| Compound | Space group | Case | Theory | Remark | Result | observed |
|---|---|---|---|---|---|---|
| Fr2NaGaCl5F | I4mm | - | r²SCAN | - | mass density 4.535 g/cm³; mean nearest-neighbour distance 2.526 Å; lattice constant a 7.437 Å; unit cell dimension c 9.732 Å; mean nearest-neighbour (NN) separation for fluorine 1.879 Å; mean nearest-neighbour (NN) separation for chlorine 2.407 Å | - |
| In3Ga2B2P7 | R3m | - | PET-OMAD-S (machine-learned potential) | - | wavenumber of the lowest-lying optical phonon at the Brillouin zone centre (negative if imaginary) 34.78 cm⁻¹ | - |
| LiBaZnF6 | P312 | - | revTPSS | doubtful: a missing or small moment may come from starting with too little spin, or none | calculated bandgap 0.0 eV | - |
| HfZr2B6 | P6/mmm | - | LDA | - | electronic DOS in a window of about ±0.2 eV centered on the Fermi energy 0.097 states/eV per atom | - |
| vacancy-ordered double perovskite Rb2TeBr6 | Fm-3m | - | GW (G₀W₀@PBE) | - | calculated bandgap 3.2 eV | band gap 2.19 eV (experimental optical value tabulated in a review) |
| TaMo2Pt | Ama2 | - | PET-MAD-S 1.6 (machine-learned potential) | - | wavenumber of the lowest-lying optical phonon at the Brillouin zone centre (negative if imaginary) 65.12 cm⁻¹ | - |
| ZrPtSe2Te2 | P3m1 | +1.5% axial strain in the [11-20] direction | TASK | - | electronic DOS in a window of about ±0.2 eV centered on the Fermi energy 0.111 states/eV per atom | - |
| Ni7Ge | Fm-3m | - | HSE06 | - | electronic DOS in a window of about ±0.2 eV centered on the Fermi energy 0.369 states/eV per atom; spin polarization P close to the Fermi level -33.74 %; largest single-site spin moment (m_max) 0.846 μB | - |
| LaOsGe3 | I4mm | - | r²SCAN | - | c-axis resistivity scaling figure of merit (ρ0λ) 13.36 10⁻¹⁶ Ω m² | - |
| NaTi2BiO6 | R3 | - | LDA | doubtful: it includes the strain energy of another functional's geometry | E_f -2.7 eV atom⁻¹ | - |
| MgZn2F6 | P-31m | - | vdW-DF-cx | - | Debye temperature (elastic) 451.0 K | - |
| AlBiO4 | Cmmm | - | OFR2 | - | E_f -1.7 eV atom⁻¹ | - |
| Hf3NbAl2 | P-3m1 | - | HSE06 | - | calculated bandgap 0.0 eV | - |
| InAl2P2Sb | Cm | - | PBEsol | - | E_f -0.3 eV atom⁻¹ | - |
| Rb2TiCl6 | P-3m1 | - | GW (G₀W₀@HSE06) | - | calculated bandgap 5.0 eV | - |
| Na2Fe2OS2 | I4/mmm | - | PBEsol | - | average volume per atom 15 Å^3/atom | - |
| Pb2BO3Br | P321 | - | LDA | - | E_f -1.8 eV atom⁻¹ | - |
| Hf2TiRu3Fe3Pb3 | Imm2 | - | optB86b-vdW | - | electronic DOS in a window of about ±0.4 eV centered on the Fermi energy 0.480 states/eV per atom | - |
| MgInAl | Imma | - | PBEsol | - | compression modulus 47 GPa | - |
| Pd5In | R32 | - | HSE06 | - | average volume per atom 16 Å^3/atom | - |
| Sr2Ag2PAs | P-6m2 | at p = 2 GPa | r²SCAN0 | - | calculated smallest direct gap 1.705 eV | - |
| Sc3AuO6 | P-1 | - | MACE-MPA-0 (machine-learned potential) | - | average volume per atom 12 Å^3/atom | - |
| AgGe2P3 | Cm | - | LDA | - | calculated bandgap 0.0 eV | - |
| LuZrGe | P4/nmm | - | LDA | - | E_f -0.7 eV atom⁻¹ | - |
| Pb7Se5Te2 | R-3m | - | r²SCAN | - | electron effective mass 0.20 mₑ | - |
| TaTiSi2 | Amm2 | - | optB88-vdW | - | electronic DOS in a window of about ±0.2 eV centered on the Fermi energy 0.605 states/eV per atom; average vF 3.865 10⁵ m/s | - |
| HfZrPt2S8 | C2/m | - | rVV10 | doubtful | electron effective mass 0.57 mₑ | - |
| HfZrVN2 | R3m | - | r²SCAN | - | electronic DOS in a window of about ±0.2 eV centered on the Fermi energy 0.450 states/eV per atom; direction-averaged ωp 4.305 eV; unscreened plasma energy in the basal plane 3.535 eV; free-carrier plasma energy in the c direction 5.533 eV; orientation-averaged ρλ product 13.28 10⁻¹⁶ Ω m²; basal-plane resistivity scaling figure of merit (ρ0λ) 17.67 10⁻¹⁶ Ω m² | - |
| ordered Si0.5Ge0.1Sn0.4 | R3m | - | GFN1-xTB (tight binding) | - | single-crystal elastic constant C44 22.22 GPa; VRH Poisson's ratio 0.339; empirically estimated Vickers hardness 3.603 GPa; longitudinal wave velocity of the polycrystalline aggregate 4.764 km/s; transverse acoustic velocity vT in polycrystalline form 2.350 km/s; Debye temperature (elastic) 263.7 K | - |
| Pd2PtAu | P4/mmm | - | PBEsol+SOC | - | electronic DOS in a window of about ±0.2 eV centered on the Fermi energy 1.351 states/eV per atom; average vF 2.679 10⁵ m/s | - |
| SnZrGe2O7 | C2 | - | PBEsol | - | harmonic mean of the directional hole effective masses 1.825 mₑ | - |
| MgCdSSe | P3m1 | (0001) in-plane biaxial strain of -0.5% | PBEsol | - | E_strain 0.417 meV per atom; mean in-plane normal stress in the tension-positive convention -0.435 GPa | - |